{"compound": "Sc2InAl3N6", "space_group": "P31m", "method": "PET-OMat-S (machine-learned potential)", "transverse speed of sound in a polycrystal [km/s]": 4.157, "elastic Debye temperature [K]": 590.9}
{"compound": "FePtNi", "space_group": "P3m1", "method": "EAM (force field)", "shear modulus (Hill average) [GPa]": 47.58, "Young's modulus (Hill average) [GPa]": 130.6, "elastic constant C11 [GPa]": 272.3, "elastic constant C12 [GPa]": 147.0, "elastic constant C13 [GPa]": 108.9, "elastic constant C33 [GPa]": 260.9}
{"compound": "C40 tantalum disilicide(0001)", "space_group": "P6422", "system": "film thickness 4.4 Å", "method": "r2SCAN+rVV10", "remark": "doubtful: it includes the strain energy of another functional's geometry", "surface energy [J/m²]": 2.54}
{"compound": "MgZnO2(010)", "space_group": "C2/m", "system": "film thickness 7.5 Å", "method": "r²SCAN", "mean distance to the nearest neighbour [Å]": 2.033, "distance between the film's outermost nuclei [Å]": 5.967, "shortest distance between two atoms [Å]": 1.968}
{"compound": "AgCuS (copper silver sulfide)", "space_group": "Cmcm", "system": "(010) face, film thickness 3.4 Å", "method": "LAK", "remark": "doubtful: it includes the strain energy of another functional's geometry", "surface energy [J/m²]": 0.25}
{"compound": "Te2Se(100)", "space_group": "C2", "system": "film thickness 10.8 Å", "method": "HSE03", "ionization potential [eV]": 4.99}
{"compound": "CdHgPI", "space_group": "Pmm2", "method": "PBE+D3(BJ)", "remark": "doubtful: it includes the strain energy of another functional's geometry", "energy of formation [eV per atom]": -0.23}
{"compound": "BaSi6N8", "space_group": "Imm2", "system": "C substituting for N (site 1 of 3), 12.5% C", "method": "LAK", "calculated widest gap near the Fermi level [eV]": 1.876, "calculated gap between filled and empty levels [eV]": 1.220}
{"compound": "GeSb2S2Te2", "space_group": "R3m", "method": "rev-vdW-DF2", "energy of formation [eV per atom]": -0.23}
{"compound": "In2SeS", "system": "2D sheet", "method": "PBE0@PBE", "remark": "doubtful", "ionization potential [eV]": 7.16}
{"compound": "La2B3C", "space_group": "Amm2", "method": "r2SCAN+SOC", "remark": "doubtful: it includes the strain energy of another functional's geometry", "energy of mixing from LaC2 and LaB2 in the I4/mmm structure [meV/atom]": -38.07}
{"compound": "InBP2(11-20)", "space_group": "R3m", "system": "film thickness 5.4 Å", "method": "r²SCAN", "surface energy [J/m²]": 0.22}
{"compound": "Pt2Pd3(110)", "space_group": "Immm", "system": "film thickness 9.1 Å", "method": "PBEsol", "remark": "doubtful: it includes the strain energy of another functional's geometry", "surface energy [J/m²]": 1.82}
{"compound": "CsCl-type caesium hydride(110)", "space_group": "Pm-3m", "system": "film thickness 10.9 Å", "method": "HSE06", "calculated smallest direct gap [eV]": 3.454, "observed": "CsH (Fm-3m): band gap 4.4 eV (at zero pressure)"}
{"compound": "SnPtS2Se2", "space_group": "P2/m", "method": "MACE-MPA-0+D3(BJ) (machine-learned potential)", "shear modulus (Hill average) [GPa]": 25.85, "Young's modulus (Hill average) [GPa]": 66.90, "Poisson's ratio (Hill average)": 0.294}
{"compound": "Hf2ZrS3Se3", "system": "2D sheet", "method": "HSE06", "ionization potential [eV]": 6.27}
{"compound": "NbIr3", "system": "(111)-cut slab, thickness ≈ 9 Å, Ni substituted for the outermost Ir", "method": "PBEsol", "density of states within about 0.2 eV of the Fermi level [states/eV per atom]": 0.790}
{"compound": "ScAlN2(11-20)", "space_group": "P3m1", "system": "film thickness 8.3 Å", "method": "LDA", "remark": "doubtful: it includes the strain energy of another functional's geometry", "surface energy [J/m²]": 1.69}
{"compound": "NaLiHg", "space_group": "P-6m2", "method": "PBE", "lattice constant a [Å]": 4.981, "lattice constant c [Å]": 3.344}
{"compound": "Li2RhGa", "space_group": "F-43m", "method": "PBE", "remark": "doubtful: it includes the strain energy of another functional's geometry", "energy of formation [eV per atom]": -0.46}
{"compound": "ilmenite-type ZnGeO3", "space_group": "R-3", "system": "(11-20) surface, 7.5 Å film", "method": "r²SCAN", "ionization potential [eV]": 7.52}
{"compound": "C (carbon)", "space_group": "Fd-3m", "system": "(110) face, 20.1 Å thick hydrogen-passivated film", "method": "PBE", "electron affinity [eV]": 1.00}
{"compound": "Y4As2S3", "space_group": "P-6m2", "method": "LDA", "volume [Å³ per atom]": 24.0}
{"compound": "Cs2O6BrCl(010)", "space_group": "Cm", "system": "film thickness 12.8 Å", "method": "PBE+D4", "calculated smallest direct gap [eV]": 4.101}
{"compound": "Y2TiNiO6", "space_group": "P21/c", "method": "PBE", "density [g/cm³]": 5.537, "mean distance to the nearest neighbour [Å]": 2.035, "lattice constant a [Å]": 5.296, "lattice constant b [Å]": 5.642, "lattice constant c [Å]": 9.220, "β of the conventional cell [°]": 124.1, "observed": "a = 5.267, b = 5.602 Å (293 K, synchrotron powder XRD, on the paper's own axes)"}
{"compound": "MgLa6Pb", "space_group": "P1", "method": "PW91", "density of states within about 0.4 eV of the Fermi level [states/eV per atom]": 1.309}
{"compound": "O1-CoO2", "space_group": "P-3m1", "system": "Cl substituting for O, 1 in 18", "method": "r2SCAN+D3(BJ)", "density of states within about 0.4 eV of the Fermi level [states/eV per atom]": 0.616, "spin polarisation near the Fermi level [%]": -78.78, "net spin moment of the cell [μB]": 8, "largest spin moment on one atom [μB]": 0.700}
{"compound": "Ta3SiC4", "space_group": "P-43m", "method": "MACE-MPA-0 (machine-learned potential)", "volume [Å³ per atom]": 12.9}
{"compound": "InGaAsSb", "space_group": "R3m", "system": "neutral Ga-on-Sb antisite defect, vs. pure elements, 28 atoms/cell", "method": "PBEsol", "defect formation energy [eV]": 1.32}
{"compound": "CuIr", "space_group": "P4/mmm", "method": "revPBE", "resistivity times mean free path, ρλ (along c) [10⁻¹⁶ Ω m²]": 6.082}
{"compound": "Si2COS(010)", "space_group": "Cc", "system": "film thickness 12.3 Å", "method": "SevenNet-l3i5 (machine-learned potential)", "surface energy [J/m²]": 1.08}
{"compound": "Sc5AlN6", "space_group": "C2/m", "system": "Mn substituting for Sc (site 1 of 3), 1 in 15", "method": "LDA", "remark": "doubtful: the moment doesn't fit the electron count, so bands are partly filled on this k-mesh", "net spin moment of the cell [μB]": 2.32, "largest spin moment on one atom [μB]": 2.203}